titanium telluride (TiTe2) [R-3m] by DFT-LDA => average volume per atom 25.6 Å³ per atom [experiment: TiTe2 (P-3m1): volume 26.76 Å³/atom (diffraction)]
intermetallic TaW3Ni2 [Fmm2] by MACE-MPA-0 (machine-learned potential) => average volume per atom 14.5 Å³ per atom
CsVOBrCl3 [P1], +2% (100) biaxial strain by r2SCAN meta-GGA => a-axis lattice constant 5.310 angstrom, unit-cell edge length b 6.420 angstrom, length of lattice vector c 7.178 angstrom, crystal density 3.093 g/cm3, mean distance to the closest neighbouring atom 2.273 angstrom, shortest Cl nearest-neighbour distance 2.254 angstrom
zinc magnesium platinum antimonide (ZnMgPtSb) [F-43m] by N12 => electronic density of states near the Fermi level (within about 0.2 eV) 0.451 states/eV per atom, Fermi velocity averaged over the Fermi surface 7.522 10⁵ m/s
ordered In0.5Al0.25Ga0.25S [P1] by DFT-LDA => m_e* 0.25 m_e
Y2CuZnAs2O2 [P-4m2] by BEEF-vdW => E_f -1.80 eV/atom
intermetallic Hf2AgIn [P4/mmm] by rSCAN => E_f -0.09 eV/atom
Ga2Al3N5 [R3m], -2.4% biaxial strain in the (0001) plane by PET-OMAD-S (machine-learned potential) => average κ_L at 300 K 138.7 W/m-K, κ_L perpendicular to c at 300 K 168.2 W/m-K, average κ_L at 300 K (isotopically pure) 149.1 W/m-K
intermetallic SrMgZnGa2 [I-4m2], pressure: 1 GPa by GGA-PBEsol => average volume per atom 21.0 Å³ per atom
Zn2TiO4 [Pbam], on the lattice of Zn2HfO4 by DSH => calculated band gap 4.75 eV [experiment: unstrained Zn2TiO4 (cubic inverse spinel, Fd-3m): optical gap 3.44 eV (direct Tauc plot, phase assigned within multiphase powder, diffuse reflectance Tauc plot)]
Rb2SnCl6 [P-3m1] by HSE06 hybrid DFT => average volume per atom 31.4 Å³ per atom [experiment: Rb2SnCl6 (Fm-3m): volume 28.94 Å³/atom (diffraction)]
ordered InP0.75Sb0.25 [I-42m] by GFN1-xTB (tight binding) (remark: without LO-TO splitting) => top zone-centre optical mode 336 cm-1
SnV3C2Ge2 [Pmm2] by optB88-vdW (remark: doubtful: it includes the strain energy of another functional's geometry) => E_f 0.40 eV/atom
intermetallic Ti3Zn2In [Cmmm] by MACE-MPA-0 (machine-learned potential) => Hill-averaged shear modulus G_H 53.27 GPa, isotropic Young's modulus in the Voigt–Reuss–Hill (VRH) scheme 137.6 GPa, VRH Poisson's ratio 0.292, polycrystalline longitudinal elastic wave velocity v_l 5.301 km s⁻¹, transverse elastic wave velocity in the polycrystal 2.874 km s⁻¹, Debye temperature (elastic) 373.5 K
intermetallic NbAu [P4/mmm] by GGA-PBEsol => E_f -0.15 eV/atom
TlAlPAs [P3m1] by MACE-MPA-0 (machine-learned potential) => c44 18.95 GPa, VRH Poisson's ratio 0.332, polycrystalline longitudinal elastic wave velocity v_l 4.134 km s⁻¹, transverse elastic wave velocity in the polycrystal 2.074 km s⁻¹, Debye temperature (elastic) 235.3 K
hafnium vanadium titanium sulfide (HfVTi2S8) [P3m1] by r2SCAN meta-GGA => magnetization M 0.08 Bohr magnetons per atom
intermetallic Re2CoAl3 [P4/mmm] by PBEsol+DMFT => calculated band gap 0.00 eV
In3Al2SbS6 [C2/m] by r2SCAN meta-GGA => crystal density 4.462 g/cm3, mean distance to the closest neighbouring atom 2.631 angstrom, a-axis lattice constant 6.419 angstrom, unit-cell edge length b 11.05 angstrom, length of lattice vector c 7.769 angstrom, ∠(a, c) of the conventional cell 105.7 deg
HgZn3Te4 [P-43m] by r2SCAN meta-GGA => lowest Γ-point phonon frequency excluding acoustic modes (imaginary reported as negative) 33.78 cm-1, birefringence (n_e − n_o) 0.000
HgZn7S7Se [P3m1] by GGA-PBEsol => bulk modulus B_0 73 GPa
TiNbMo4 [F-43m] by HSE06 hybrid DFT => average volume per atom 16.7 Å³ per atom
LaYSiSe [R3m] by r2SCAN meta-GGA => electronic density of states near the Fermi level (within about 0.2 eV) 0.212 states/eV per atom, Fermi velocity averaged over the Fermi surface 3.710 10⁵ m/s, orientationally averaged unscreened plasma frequency 1.619 eV, Drude ħω_p (ab-plane component) 1.694 eV, Drude plasma energy ħω_p along the c axis 1.458 eV, direction-averaged ρλ 84.42 10⁻¹⁶ Ω m²
magnesium tin zinc telluride (MgSnZn2Te4) [C2/m] by PET-MAD-S 1.6 (machine-learned potential) => average volume per atom 26.2 Å³ per atom
SbSeI [P6_3mc] by rev-vdW-DF2 (remark: without LO-TO splitting) => top zone-centre optical mode 196 cm-1 [experiment: SbSeI (Pnma): highest zone-centre phonon 207 cm⁻¹ (film, Raman)]
tantalum molybdenum silicide (Ta2MoSi2) [P4/mbm] by r2SCAN+SOC => electronic density of states near the Fermi level (within about 0.2 eV) 0.517 states/eV per atom
silver gallium telluride (AgGaTe2) [P1] by HSE06 hybrid DFT (remark: doubtful: it relaxed to a cell whose proportions differ from the given one's by over 8%) => E_f -0.30 eV/atom [experiment: AgGaTe2 (I-42d): formation enthalpy -119.6 kJ/mol (298 K, EMF)]
Nb3MoCN2 [Imm2] by HISS => calculated band gap 0.00 eV
MgCd2S2Te [P3m1], at 1.5 GPa by HSE06 hybrid DFT => calculated minimum direct energy gap 1.024 eV
intermetallic LiNi2Au9 [P-3m1] by r2SCAN meta-GGA (remark: without LO-TO splitting) => top zone-centre optical mode 297 cm-1
titanium nickel silicide (TiNiSi) [F-43m] by DFT-LDA => average volume per atom 13.6 Å³ per atom [experiment: TiNiSi (Pnma): volume 13.19 Å³/atom (diffraction)]
ordered MgSn0.5Si0.5N2 [I-42m], pressure: 5 GPa by r2SCAN meta-GGA => dilatation ΔV/V -2.801 %